{"compound": "CaNi4O6", "space_group": "Cmcm", "method": "r2SCAN meta-GGA", "crystallographic density D_x [g/cm^3]": 5.76, "energy relative to competing phases [meV/atom]": 44, "E_coh per atom [eV per atom]": 4.92, "density of states at the Fermi level [per eV per atom]": 0.27}
{"compound": "orthorhombic Ti2Cr4Si5", "space_group": "Ibam", "method": "r2SCAN meta-GGA", "atomic volume [Å³/atom]": 12.7}
{"compound": "monoclinic LiCa2Ge2", "space_group": "C2/m", "method": "r2SCAN meta-GGA", "heat of formation [eV per atom]": -0.64}
{"compound": "orthorhombic Ti3Nb13", "space_group": "Amm2", "method": "r2SCAN meta-GGA", "B_0 [GPa]": 159}
{"compound": "KLiBeO2", "space_group": "C2/c", "method": "AFQMC on cohesion (with the RPA's size correction)", "atomisation energy per atom calculated with AFQMC [eV per atom]": 4.551, "relative correlation contribution to the cohesive energy [%]": 33}
{"compound": "monoclinic Mg2CdTe3", "space_group": "Cc", "method": "r²SCAN+rVV10", "crystallographic density D_x [g/cm^3]": 4.46, "energy relative to competing phases [meV/atom]": 2, "E_coh per atom [eV per atom]": 2.94}
{"compound": "monoclinic Ag3BiTe4", "space_group": "C2/m", "method": "r²SCAN+rVV10", "net magnetization [μB/atom]": 0.00}
{"compound": "hexagonal Co2Al5", "space_group": "P6_3/mmc", "method": "r²SCAN+DMFT at 600 K with a fixed double counting", "DMFT magnetic-ion character of the band-edge states (lesser of the two edge values, 0 if there is no gap or a broad band defines it) [%]": 0.00}
{"compound": "monoclinic wolframite scandium niobate", "method": "G0W0 with the Bethe-Salpeter equation (from r²SCAN)", "computed optical bandgap at the G0W0/BSE level [eV]": 4.68, "lowest direct exciton energy (G0W0+BSE) [eV]": 4.72, "computed E_b of the optical-gap exciton [eV]": 0.80, "experiment": "band gap = 4.8 eV (monoclinic wolframite-type, powder, UV-vis diffuse reflectance)"}
{"compound": "ThB2C", "space_group": "R-3m", "system": "(0001) surface", "method": "r2SCAN meta-GGA", "work function [eV]": 2.86}
{"compound": "trigonal MgZnO2", "space_group": "P3m1", "method": "AFQMC on the volume (against r²SCAN)", "AFQMC volume correction [%]": 0.8}
{"compound": "rhombohedral Y2SiTe", "space_group": "R-3m", "method": "r2SCAN meta-GGA", "crystallographic density D_x [g/cm^3]": 5.02, "energy relative to competing phases [meV/atom]": 11, "E_coh per atom [eV per atom]": 5.09, "density of states at the Fermi level [per eV per atom]": 0.11}
{"compound": "hexagonal Mn2V3O8", "space_group": "P6_3", "method": "r²SCAN+U", "rigidity modulus [GPa]": 48, "Young's modulus E [GPa]": 129}
{"compound": "monoclinic NaSbS2", "space_group": "C2/c", "method": "HSE06 hybrid DFT", "computed smallest direct gap [eV]": 1.45, "computed E_g (with SOC) [eV]": 1.36, "experiment": "optical gap = 1.73 eV (at room temperature, by diffuse reflectance, on a powder); NaSbS2 (alloy, Fm-3m): smallest direct gap = 2.0 eV (film, optical absorption)"}
{"compound": "tetragonal LiBaN", "space_group": "P4_2/mmc", "method": "QSGW with the vertex", "vertex-corrected QSGW band gap [eV]": 0.88, "minimum vertical gap E_g,dir at the vertex-corrected QSGW level [eV]": 1.23}
{"compound": "rhombohedral Rb3(CO3)F", "space_group": "R-3c", "method": "r²SCAN+rVV10", "B_0 [GPa]": 33}
{"compound": "tetragonal B10F12", "space_group": "I4_1/a", "system": "(1 1 6) facet", "method": "r²SCAN+rVV10", "E_surf [J/m^2]": 0.17}
{"compound": "Heusler Co2FeGe", "space_group": "Fm-3m", "method": "DFT (PBEsol)", "heat of formation [eV per atom]": -0.18, "experiment": "formation enthalpy = -46.39 kJ/mol (powder, 298 K, high-temperature direct synthesis calorimetry)"}
{"compound": "orthorhombic Ca2ZnGe3", "space_group": "Fddd", "system": "(1 1 2) facet", "method": "r2SCAN meta-GGA", "work function [eV]": 3.90}
{"compound": "orthorhombic iron(II) selenate (FeSeO4)", "space_group": "Cmcm", "method": "HSE06 hybrid DFT", "maximum local magnetic moment [μB]": 3.45, "μ_0M [T]": 0.00, "energy by which FM order is favored over the best competing order [meV per magnetic atom]": -8}
{"compound": "orthorhombic Cs2Mn3S4", "space_group": "Ibam", "method": "r2SCAN meta-GGA", "heat of formation [eV per atom]": -1.33}
{"compound": "monoclinic barium magnesium fluoride (BaMgF4)", "space_group": "C2/c", "method": "r2SCAN meta-GGA", "crystallographic density D_x [g/cm^3]": 4.23, "energy relative to competing phases [meV/atom]": 74, "E_coh per atom [eV per atom]": 5.16, "experiment": "BaMgF4 (Cmc21): density = 4.5 g/cm³"}
{"compound": "tetragonal Cs4InI5", "space_group": "P4", "method": "r²SCAN+rVV10", "crystallographic density D_x [g/cm^3]": 4.69, "energy relative to competing phases [meV/atom]": 18, "E_coh per atom [eV per atom]": 2.83}
{"compound": "monoclinic potassium dititanate (K2Ti2O5)", "space_group": "C2/m", "method": "r2SCAN meta-GGA", "computed smallest direct gap [eV]": 3.81}